PET-OMat-S (machine-learned potential) gives MnFCl in F-43m, #216 (remark: not the ground state) an atomic volume of 16.8 Å³ per atom. PBE+D3(BJ) gives the aluminum gallium phosphide AlGa3P4 in P-43m, #215 (under biaxial strain of +3% in the (001) plane, other dimensions fixed) a calculated energy gap of 1.42 eV. GGA-PBE predicts that Al4PAs3 in Cm, #8 (Cm-type order, 46% pairs of dissimilar atoms) has a configurational energy relative to the ordered Cm structure containing 42% unlike pairs of -0.459 meV/atom. GLLB-SC predicts that GeSi5N8 in I-4 (+3% biaxial strain in the (001) plane, other dimensions held) has a calculated energy gap of 5.12 eV. HSE06@PBE gives the calcium lanthanum tantalum oxide Ca3LaTa3O12 in R3m, #160 a calculated energy gap of 4.92 eV. GGA-PBE gives MgPb4S3Se2 in Cm, #8 (shear strain of +3% between the [001] and [010] directions) a hole effective mass mh* harmonically averaged over directions of 0.225 m0, a strain energy per atom of 2.574 meV/atom and a shear component of the stress tensor of 1.025 GPa. LDA gives InAl2P2As in P3m1, #156 a C13 of 41.80 GPa, a C33 of 152.8 GPa, a C44 of 34.79 GPa, a ν_VRH of 0.277, an empirically predicted hardness HV of 6.085 GPa and a longitudinal sound velocity vl (polycrystalline) of 5.874 km s⁻¹. Measurements on Ag3SI (R3) find a volume of 23.06 Å³/atom (diffraction). r²SCAN+D4 gives gamma-Ag3SI an atomic volume of 23.1 Å³ per atom. vdW-DF-cx predicts that intermetallic MgAg6 in I4/mmm, #139 (+1% [100] uniaxial strain, lateral dimensions fixed) has a calculated energy gap of 0.00 eV. GGA-PBE predicts that Cd2SSe in P-4m2 has a cell length a of 4.277 angstrom, a lattice parameter c of 6.049 angstrom, a calculated density of 5.039 g/cc, a mean nearest-neighbour (NN) spacing of 2.599 angstrom, a shortest Cd–neighbor distance in the first coordination shell of 2.578 angstrom and a maximum first-shell bond length around cadmium of 2.662 angstrom. Experiment gives SrHfO3 (cubic perovskite, Pm-3m) a band gap of 6.1 eV. GW (G0W0@PBEsol) predicts that the strontium hafnium oxide SrHfO3 in P4mm, #99 has a calculated energy gap of 5.57 eV. vdW-DF2 gives a two-dimensional crystal of As2Se3 an ionization potential of 5.51 eV. BLYP predicts that the calcium cobalt hafnium oxide CaCo2HfO6 in R32, #155 has an electron effective mass of 2.88 m0. PET-OMAD-S (machine-learned potential) predicts that MgCdTe2 in P4/mmm (-1.5% uniaxial strain along [001], other dimensions held) has a lowest Γ-point phonon frequency excluding acoustic modes (imaginary reported as negative) of 20.14 cm^-1. PBE+D3 gives a two-dimensional crystal of GeC (+0.8% uniaxial strain along the shortest lattice vector) a strain energy per atom of 1.297 meV/atom and an in-plane uniaxial stress (+ tensile, − compressive) of 1.139 N/m. r²SCAN predicts that Ge5SnSiC5 in Pm, #6 has a N(E) within ~0.4 eV of EF of 0.123 states/eV per atom. Experiment gives CdCr2S4 (Fd-3m) a net moment of 0.857 μB/atom (at 2 K, by SQUID magnetometry, on a single crystal). GGA-PBE predicts that spinel CdCr2S4 (at the lattice parameters of MnCr2S4) has a magnetization M of 0.86 μB/atom. GGA-PBEsol gives the scandium aluminum nitride ScAlN2 in C2/m, #12 (under biaxial strain of +1.6% in the (010) plane, other dimensions fixed) (remark: without LO-TO splitting) a maximum zone-center phonon frequency (no LO-TO splitting) of 685 cm^-1. GGA-PBE gives Sc3BN4 in Cmc21, #36 an atomic volume of 11.6 Å³ per atom. PBE0 gives the strontium calcium titanium oxide SrCaTi2O6 in Cmcm, #63 a calculated energy gap of 4.21 eV. Experiment gives YScO3 (perovskite, Pnma) a density of 4.931 g/cm³ (from unit-cell volume). GGA-PBE gives the yttrium scandium oxide YScO3 in Pmm2, #25 a calculated density of 4.232 g/cc, a mean nearest-neighbour (NN) spacing of 2.157 angstrom, a cell length a of 3.507 angstrom, a length of lattice vector b of 3.810 angstrom, a lattice parameter c of 5.340 angstrom and a mean bond length between the Y site and its 6 nearest neighbours of 2.302 angstrom. MACE-MPA-0 (machine-learned potential) gives the rubidium sodium selenide RbNaSe in F-43m, #216 an atomic volume of 36.8 Å³ per atom. GGA-PBE gives PbZrO2Se in P4/mmm an E_f of -1.86 eV atom⁻¹. PBE+D3(BJ) gives Li3PS4 in I-42m (+0.75% biaxial strain in the (110) plane) (remark: doubtful) a hole effective mass mh* harmonically averaged over directions of 1.496 m0. PET-OMat-S (machine-learned potential) gives MgCd2SSe2 in Imm2, #44 an atomic volume of 27.5 Å³ per atom. PET-OMAD-S (machine-learned potential) predicts that the tin lead silicide Sn3Pb6Si in R3m, #160 has an atomic volume of 36.9 Å³ per atom. PET-OMat-S (machine-learned potential) predicts that Mn2Fe2Ni in Fmm2 has a lowest Γ-point phonon frequency excluding acoustic modes (imaginary reported as negative) of 48.46 cm^-1. Measurements on PbTiO3 (P4mm) find a Debye temperature of 337 K (polycrystal, calorimetric, specific heat). PET-OMAD-S (machine-learned potential) gives tetragonal PbTiO3 in P4mm, #99 a θD from elastic constants of 329.3 K. GGA-PBEsol gives the tantalum niobium oxide TaNbO5 in P21/m, #11 (-3% biaxial strain parallel to (001)) a maximum first-shell bond length around oxygen of 2.266 angstrom and a strain component in the direction normal to (001) of 2.505 %. Measurements on AlN (P63mc) find a C33 of 390 GPa (wurtzite, 300 K) and a C44 of 124.6 GPa (single crystal, ultrasonic pulse-echo). LDA gives w-AlN a C33 of 373.5 GPa and a C44 of 114.8 GPa. GGA-PBE gives CsCl-type HfOs (+2% biaxial strain parallel to (111)) a lowest Γ-point phonon frequency excluding acoustic modes (imaginary reported as negative) of 134.9 cm^-1. MACE-MPA-0+D3(BJ) (machine-learned potential) predicts that the indium scandium oxide InScO3 in R32, #155 has a K0 of 166 GPa.